Simulation summary

Calculations on an atomically thin sheet of yttrium chloride with rSCAN yield an ionization energy of 8.81 eV.
With DFT-PBEsol, we obtain for HgZnSe2 (P3m1) (+2.4% uniaxial strain along [1-100]) an a-axis length of 4.207 Å, a lattice constant c of 20.48 Å, a density ρ of 6.849 g/cm³, an average distance from each atom to its closest neighbor of 2.510 Å, a minimum first-shell distance around Zn of 2.430 Å and a maximum first-shell bond length around zinc of 2.533 Å.
Calculations on MgGe2PbO5 (P3m1, no. 156) (at the lattice parameters of MgGe2SnO5) with rVV10 (remark: doubtful: the gap is so narrow that the bands may be crossed or inverted) yield a calculated minimum direct energy gap of 0.277 eV.
With DFT-PBE, we obtain for HfTi3O8 (Cm, no. 8) a volume of 12.8 Å^3/atom.
With optB88-vdW, we obtain for Pt2Mo2SeTe7 (Pm, no. 6) (remark: doubtful: it includes the strain energy of another functional's geometry) a ΔHf of -0.17 eV/atom.
Calculations on BaSrPb2O6 (P4/mmm) with SevenNet-l3i5 (machine-learned potential) yield a lowest q = 0 optical phonon frequency ν_opt (minus sign if imaginary) of -94.84 1/cm.
Calculations on PtPdTe4 (P2/m, no. 10) with DFT-PBEsol yield an a-axis length of 5.109 Å, a length of lattice vector b of 4.041 Å, a lattice constant c of 6.999 Å, a density ρ of 9.328 g/cm³, an average distance from each atom to its closest neighbor of 2.688 Å and a β (conventional cell) of 90.23 degrees.
Calculations on Sn2Sb2Se5 (Cm) (-3% uniaxial strain along [100]) with DFT (r2SCAN) yield an E_strained − E_unstrained of 4.418 meV/atom and an axial stress under uniaxial loading (tensile positive) of -1.656 GPa.
Calculations on an atomically thin sheet of WMoS4 (ε_biax = -1% in plane) with GFN1-xTB (tight binding) yield an E_strained − E_unstrained of 2.352 meV/atom and an average in-plane stress σ2D (+ tensile, − compressive) of -1.277 N/m.
Calculations on WVSSe3 (P3m1, no. 156) (at the lattice parameters of WMoSSe3) with DFT (LDA) yield a density of states within about 0.2 eV of the Fermi energy of 0.430 states/eV per atom, a degree of spin polarisation around EF of -6.91 % and a max. atomic spin moment ms of 0.474 μB.
With MACE-MPA-0 (machine-learned potential), we obtain for Sn3S2Se (P-3m1, no. 164) (at the lattice parameters of Pb3S2Se) a lowest q = 0 optical phonon frequency ν_opt (minus sign if imaginary) of -90.11 1/cm.
Calculations on L10 NiZn (ε_[110] = +0.5%, uniaxial) with optB88-vdW yield a volume of 12.1 Å^3/atom. Measurements on unstrained NiZn (P4/mmm) find a volume of 12.19 Å³/atom (diffraction).
Calculations on molybdenum mononitride (P6_3mc, no. 186) with DFT-PBEsol yield a density of states within about 0.2 eV of the Fermi energy of 0.633 states/eV per atom, a GH of 58.35 GPa, an E_VRH of 163.7 GPa, an elastic stiffness coefficient c11 of 320.2 GPa, an elastic stiffness coefficient c12 of 201.9 GPa and an elastic stiffness coefficient c13 of 253.8 GPa.
With rev-vdW-DF2, we obtain for GeSn3O4 (Cm) (at 2 GPa) an average electron effective mass of 0.30 m₀.
Calculations on OsFeNi6 (C2/m, no. 12) (under biaxial strain of -3% in the (001) plane) with DFT-PBE yield an a-axis length of 7.808 Å, a length of lattice vector b of 3.447 Å, a lattice constant c of 7.306 Å, a density ρ of 11.23 g/cm³, an average distance from each atom to its closest neighbor of 2.458 Å and a minimum first-shell distance around Os of 2.473 Å.
Calculations on AgVO2 (P4_12_12, no. 92) with PBE+U yield a max. atomic spin moment ms of 1.890 μB.